Calculated properties

cubic Li2RhGa [F-43m, cubic], biaxial ε_∥ = +3%, (001) plane by DFT-PBEsol -> cell volume per atom 13.2 Å³ per atom [experiment: unstrained Li2RhGa (F-43m): volume = 13.72 Å³/atom (diffraction)]